First-principles data

With r²SCAN, we obtain for Ti₂PdNiGa₄ intermetallic [Amm2] a calculated density of 7.514 g/cc, a nearest-neighbor distance averaged over all atoms of 2.484 Å, a unit-cell parameter a of 6.189 Å, a b-axis lattice constant of 4.038 Å, a unit-cell parameter c of 9.546 Å and a mean bond length between the Ni site and its 9 nearest neighbours of 2.575 Å. When TiS2 (P-3m1) is measured, the density is 3.28 g/cm³. With r²SCAN, we obtain for titanium(IV) sulfide [P4₂/mnm] a calculated density of 3.159 g/cc, a nearest-neighbor distance averaged over all atoms of 2.369 Å, a unit-cell parameter a of 5.864 Å, a unit-cell parameter c of 3.424 Å and a mean bond length between the S site and its 3 nearest neighbours of 2.416 Å. Experiment gives HfSiS (P4/nmm) a = 3.52, c = 8 Å (diffraction). Calculations on HfSiS [P4/nmm] with GGA-PBEsol yield a calculated density of 8.128 g/cc, a nearest-neighbor distance averaged over all atoms of 2.580 Å, a unit-cell parameter a of 3.506 Å, a unit-cell parameter c of 7.934 Å and a mean bond length between the S site and its 4 nearest neighbours of 2.630 Å. With r²SCAN, we obtain for Cd₃Cu₂O₅ (cadmium copper oxide) [Immm] a calculated density of 7.598 g/cc, a nearest-neighbor distance averaged over all atoms of 2.045 Å, a unit-cell parameter a of 3.154 Å, a b-axis lattice constant of 3.798 Å, a unit-cell parameter c of 19.87 Å and a mean radius of the first coordination shell around the cadmium site of 2.448 Å. With HSE06+D3, we obtain for C₃H₅ClN₂Se [P2₁/c] a calculated density of 1.923 g/cc, a nearest-neighbor distance averaged over all atoms of 1.246 Å, a unit-cell parameter a of 4.232 Å, a b-axis lattice constant of 11.50 Å, a unit-cell parameter c of 13.03 Å and a ∠(a, c) of the conventional cell of 92.05 °. Calculations on BiF4 [P1] with r2SCAN+D3(BJ) yield a calculated density of 6.616 g/cc, a nearest-neighbor distance averaged over all atoms of 2.056 Å, a unit-cell parameter a of 4.577 Å, a b-axis lattice constant of 4.578 Å, a unit-cell parameter c of 7.126 Å and a mean radius of the first coordination shell around the bismuth site of 2.080 Å. As measured, Cu2CdGeS4 (orthorhombic, Pmn21) has a density of 4.6067 g/cm³ (X-ray density). Calculations on copper cadmium germanium sulfide [P1] with HSE yield a calculated density of 4.541 g/cc, a nearest-neighbor distance averaged over all atoms of 2.289 Å, a unit-cell parameter a of 6.617 Å, a b-axis lattice constant of 6.618 Å and a unit-cell parameter c of 7.748 Å. Calculations on Mg₂Y₂Pt₃ intermetallic [R3̄m] with r²SCAN yield a calculated density of 9.314 g/cc, a nearest-neighbor distance averaged over all atoms of 2.711 Å, a unit-cell parameter a of 4.813 Å, a unit-cell parameter c of 21.64 Å and a mean bond length between the Y site and its 13 nearest neighbours of 3.151 Å. Calculations on SbS₂ [C2/m] (starting from the C2 structure) with r2SCAN+D3(BJ) yield a calculated density of 4.332 g/cc, a nearest-neighbor distance averaged over all atoms of 2.332 Å, a unit-cell parameter a of 15.28 Å, a b-axis lattice constant of 3.903 Å, a unit-cell parameter c of 11.55 Å and a ∠(a, c) of the conventional cell of 124.2 °. Calculations on LiZrPt₂ intermetallic [P4/mmm] with GGA-PBEsol yield a calculated density of 12.82 g/cc, a nearest-neighbor distance averaged over all atoms of 2.721 Å, a unit-cell parameter a of 3.348 Å, a unit-cell parameter c of 5.642 Å and a mean bond length between the Zr site and its 12 nearest neighbours of 2.889 Å. Calculations on SnPb₂STe₂ [C2/m] (Immm ordered phase) with HSE yield a calculated density of 7.264 g/cc and a nearest-neighbor distance averaged over all atoms of 3.070 Å. Experiment gives CdO (Fm-3m) a density of 8150 kg/m³ (cubic, 298 K) and a = 4.695 Å (cubic). Calculations on cadmium(II) oxide [Fm3̄m] with r²SCAN yield a calculated density of 8.088 g/cc, a nearest-neighbor distance averaged over all atoms of 2.362 Å, a unit-cell parameter a of 4.725 Å and a mean bond length between the Cd site and its 6 nearest neighbours of 2.362 Å.